First-principles data

With linear response in r2SCAN, we obtain for YAlSn (Cmcm) an electron-phonon coupling constant λ of 0.35.
With linear response in PBEsol, we obtain for NaCaPdH6 (F-43m) an electron-phonon coupling constant λ of 0.49.
With linear response in r2SCAN, we obtain for Hf3Ge2 (P4/mbm) an electron-phonon coupling constant λ of 0.48.
With linear response in r2SCAN, we obtain for Tl5Se4 (P-3m1) an electron-phonon coupling constant λ of 0.55.
Calculations on Zr2Ga (I4/mcm) with linear response in PBEsol yield an electron-phonon coupling constant λ of 0.54.
Calculations on La2Cu (C2/m) with linear response in PBEsol yield an electron-phonon coupling constant λ of 1.01.
With linear response in r2SCAN, we obtain for Hf3Si2 (P4/mbm) an electron-phonon coupling constant λ of 0.40.
With linear response in PBEsol, we obtain for lanthanum platinum borocarbide (I4/mmm) an electron-phonon coupling constant λ of 0.69.
With linear response in PBEsol, we obtain for MgAl2 (Fd-3m) an electron-phonon coupling constant λ of 0.46.
With linear response in PBEsol, we obtain for HfRe2 (Fd-3m) an electron-phonon coupling constant λ of 1.25. In experiments on HfRe2 (P63/mmc), the electron–phonon coupling constant is 0.67 (by McMillan's formula, quoted from the same group's earlier work).
With linear response in r2SCAN, we obtain for LaPtIn (P-62m) an electron-phonon coupling constant λ of 0.59.
Calculations on LaAg5 (F-43m) with linear response in PBEsol yield an electron-phonon coupling constant λ of 0.26.
Calculations on LiSn (I213) with linear response in PBEsol yield an electron-phonon coupling constant λ of 0.73.
With linear response in r2SCAN, we obtain for SrCd2Si2 (I4/mmm) an electron-phonon coupling constant λ of 0.37.
Calculations on NaPt3O4 (Pm-3n) with linear response in r2SCAN yield an electron-phonon coupling constant λ of 0.08.
Calculations on Zr2ReTc3 (P63/mmc) with linear response in r2SCAN yield an electron-phonon coupling constant λ of 1.15.
Calculations on BeSb2 (P-3m1) with linear response in PBEsol yield an electron-phonon coupling constant λ of 0.29.
With linear response in PBEsol, we obtain for LuMgIn2 (Cmcm) an electron-phonon coupling constant λ of 0.36.
Calculations on BaPd2P4 (I4/mmm) with linear response in PBEsol yield an electron-phonon coupling constant λ of 0.35.
Calculations on SrIr2SiP (I4mm) with linear response in PBEsol yield an electron-phonon coupling constant λ of 0.30.
With linear response in PBEsol, we obtain for Lu3Al (Pm-3m) an electron-phonon coupling constant λ of 0.41.
With linear response in PBEsol, we obtain for LaPt (Cmcm) an electron-phonon coupling constant λ of 0.40.
Calculations on BaC (C2/m) with linear response in PBEsol yield an electron-phonon coupling constant λ of 0.27.
With linear response in PBEsol, we obtain for MgZn2-type KNa2 an electron-phonon coupling constant λ of 0.18.